Calculated properties

When Zr6BP2 (space group P-62m) is calculated with r²SCAN, the average volume per atom is 18 Å3/atom.

When the thallium strontium plutonium bromide TlSrPuBr6 (space group P-31c) is calculated with r²SCAN+rVV10, the average volume per atom is 38 Å3/atom.

We ran r²SCAN on Rh2NbGe (space group I4/mmm) and found that its average volume per atom is 15 Å3/atom.

We ran r²SCAN on the sodium thallium osmium oxide Na3Tl3OsO8 (space group C2/m) and found that its average volume per atom is 14 Å3/atom.

When intermetallic Sr3Zn2Ga2 (space group C2/m) is calculated with r²SCAN, the average volume per atom is 29 Å3/atom.

When intermetallic TiV4 (space group P42/mnm) is calculated with r²SCAN, the average volume per atom is 14 Å3/atom.

When the magnesium zirconium nitride Mg2ZrN2 (space group P-3m1) is calculated with r²SCAN+rVV10, the average volume per atom is 14 Å3/atom.

We ran r²SCAN on NbPtSi (space group P-62m) and found that its average volume per atom is 15 Å3/atom. Measurements on NbPtSi (Pnma) find a volume of 15.00 Å³/atom (diffraction).

We ran r²SCAN on CaZnOSe (space group P63mc) and found that its average volume per atom is 19 Å3/atom.

We ran r²SCAN+U on Cu2O(SeO4) (space group C2/m) and found that its average volume per atom is 13 Å3/atom.

We ran r²SCAN+U+rVV10 on the cesium cobalt bromide CsCoBr4 (space group I4122) and found that its average volume per atom is 42 Å3/atom.

We ran r²SCAN+rVV10 on SmDyS2I2 (space group Pmm2) and found that its average volume per atom is 35 Å3/atom.

When Ce4N2Te2S (space group C2/m) is calculated with r²SCAN, the average volume per atom is 25 Å3/atom.

We ran r²SCAN on intermetallic Co2Rh5Pt5 (space group C2/m) and found that its average volume per atom is 14 Å3/atom.

We ran r²SCAN on Ho2SiO4Se (space group Pbcm) and found that its average volume per atom is 14 Å3/atom.

When Hf3GeN2 (space group P63/mmc) is calculated with r²SCAN, the average volume per atom is 14 Å3/atom.

When ScCu2Zn2Ga2 (space group C2/m) is calculated with r²SCAN, the average volume per atom is 15 Å3/atom.

We ran r²SCAN on intermetallic Ca2YAu6 (space group C2/m) and found that its average volume per atom is 21 Å3/atom.

We ran r²SCAN on TiMnSn (space group P63/mmc) and found that its average volume per atom is 18 Å3/atom.

We ran r²SCAN on Na3(NH)(NH2) (space group Pm) and found that its average volume per atom is 12 Å3/atom.

We ran r²SCAN on BaNiIn4 (space group Cmcm) and found that its average volume per atom is 25 Å3/atom.

When intermetallic V6NiIr (space group Pm-3) is calculated with r²SCAN, the average volume per atom is 13 Å3/atom.

We ran r²SCAN+U on the sodium titanium vanadium oxide Na3TiV2O6 (space group C2/m) and found that its average volume per atom is 11 Å3/atom.

We ran r²SCAN on Rb7Cu3O8 (space group P1) and found that its average volume per atom is 20 Å3/atom.